Calculated properties

MgNb2O6 (C2/m) was studied in MACE-MPA-0 (machine-learned potential) (remark: without LO-TO splitting), where its top optical phonon equals 856 cm-1. Measurements on MgNb2O6 (Pbcn) find a highest zone-centre phonon of 906.8 cm⁻¹ (powder, doped, Raman).
Within DFT (PBEsol), rocksalt TaC (Fm-3m) (+4.5% uniaxial deformation along [110]) is found to have an electron-phonon coupling constant λ of 0.869 and an electrons' mean free path at 300 K of 4.122 nm. In the lab, unstrained TaC (Fm-3m) shows an electron–phonon coupling constant of 0.62.